Computed values

## CdBa2As2 (100) (space group Cmc21), film 4.6 angstroms in thickness
DFT (PBEsol) results
mean distance to the nearest neighbour: 2.797 Å
distance between the film's outermost nuclei: 6.590 Å
shortest distance between two atoms: 2.604 Å

## Ga2InP2Sb (space group I-4m2)
DFT (PBEsol) results
remark: doubtful: the gap is so narrow that the bands may be crossed or inverted
calculated band gap: 0.07 eV

## Si2CGe (space group R3m)
r2SCAN meta-GGA results
density of states within about 0.4 eV of the Fermi level: 0.156 states/eV per atom

## AlGa2ScO6 (space group Cm), neutral Ga-site vacancy (VGa) (site 2 of 2), supercell of 30 atoms
DFT (PBE) results
mean outward shift of the defect site's first shell of neighbours: 0.153 Å
largest shift of a host atom: 0.321 Å

## TiSSe (space group P3m1), Cl substituting for Se (site 3 of 3), 1 in 12
PET-OMat-S (machine-learned potential) results
remark: doubtful: it includes the strain energy of another functional's geometry
substitution energy: -1.15 eV

## niobium tetratelluride (space group P4/mcc)
LDA (VWN) results
calculated band gap: 0.00 eV
measured: band gap = 0 eV (metallic, no gap)

## cesium nickel chloride (space group P63/mmc)
DFT (PBEsol) results
formation energy: -1.27 eV/atom

## monoclinic arsenic telluride (100), film 13.9 angstroms in thickness
HSE06@PBE results
calculated smallest direct gap: 0.964 eV
measured: bulk As2Te3 (C2/m): band gap = 0.43 eV

## BiSbTe3, neutral Bi-on-Sb antisite in a sheet, 20-atom cell
DFT (PBE) results
height between the outermost atoms: 7.557 Å
mean outward shift of the defect site's first shell of neighbours: 0.055 Å
largest shift of a host atom: 0.081 Å

## Ga3PAsSb (11-20) (space group P3m1), film 8.1 angstroms in thickness
DFT (PBE) results
remark: doubtful: it includes the strain energy of another functional's geometry
surface energy: 0.48 J/m2

## C49 HfSi2 (space group Cmcm), (100) surface, 9.1 Å film
r2SCAN meta-GGA results
calculated band gap: 0.00 eV
measured: bulk HfSi2 (Cmcm): band gap = 0 eV (metallic, no gap)

## zinc blende indium bismuthide (110), film 9.5 angstroms in thickness
optB88-vdW results
ionization potential: 4.26 eV

## InGaS3 (space group Cm), (010) surface, 5.8 Å film
DFT (PBE) results
ionization potential: 6.23 eV

## Al12Mo (001) (space group Im-3), film 7.6 angstroms in thickness
DFT (PBE) results
density of states within about 0.2 eV of the Fermi level: 0.396 states/eV per atom

## CrWSi4 (space group C2/m)
DFT (PBE) results
remark: doubtful: it includes the strain energy of another functional's geometry
formation energy: -0.27 eV/atom

## Al3AsSb2 (space group Imm2)
PET-OMat-S (machine-learned potential) results
shear modulus (Hill average): 31.27 GPa
Young's modulus (Hill average): 78.53 GPa